* tetragonal ordered K₀.₅Na₀.₅TaO₃ (No. 123), +2.4% biaxial strain in the (110) plane, other dimensions held: SevenNet-0 (machine-learned potential) strain energy E_s 19.61 meV per atom, mean in-plane stress σ_∥ (positive = tensile) 9.717 GPa
* TiO2 (P42/nmc): HSE06 hybrid DFT calculated minimum direct band gap 4.096 eV [experiment: TiO2 (anatase, I41/amd): smallest direct gap = 3.98 eV (experiment quoted from earlier work)]
* Cs2AgYBr6 (I4/mmm): B3LYP calculated band-gap energy 5.04 eV
* NbSi3C2Ge2 (P3m1): DFT-LDA formation energy per atom 0.13 eV atom⁻¹
* bct Sn (No. 139), +1.2% biaxial strain in the (110) plane: DFT-LDA (remark: doubtful) strain energy E_s 1.325 meV per atom
* Sr2TlAsI2 (P-6m2), +2.25% biaxial strain in the (0001) plane: r2SCAN meta-GGA strain energy E_s 5.942 meV per atom, mean in-plane stress σ_∥ (positive = tensile) 1.116 GPa
* NaMo6Se8 (R-3), +1% biaxial strain in the (10-10) plane: DFT (PBEsol) density of states N(E) averaged over approximately E_F ± 0.4 eV 0.540 states/eV per atom, strain energy E_s 0.679 meV per atom, mean in-plane stress σ_∥ (positive = tensile) 0.772 GPa
* β-Mn₂V₂O₇: vdW-DF max. atomic spin moment m_s 4.386 Bohr magnetons [experiment: Mn2V2O7 (alpha, triclinic, P-1): ordered moment = 5.19 μB (single crystal, for Mn, 4 K, single-crystal neutron diffraction refinement)]
* Ru3Rh (Pm-3m): DFT (PBEsol) a-axis lattice constant 3.769 Å, mass per unit volume 12.59 g/cm3, average nearest-neighbor distance ⟨d_NN⟩ 2.665 Å, minimum first-shell coordination distance d_min of Ru 2.665 Å, longest center-to-vertex distance in the Ru coordination polyhedron 2.665 Å
* tetragonal ZrSiTe (No. 129): PBE+D3(BJ) frequency of the lowest Γ-point optical mode (negative values denote imaginary frequencies) 91.33 1/cm
* CdZnS2 (P3m1), -3.6% uniaxial strain along [1-100]: DFT (PBEsol) mean ε_trans 1.184 %
* monoclinic Sb₄As₃I₃ (No. 8), +4.5% uniaxial strain along [001], other dimensions held: DFT-LDA density of states N(E) averaged over approximately E_F ± 0.2 eV 0.170 states/eV per atom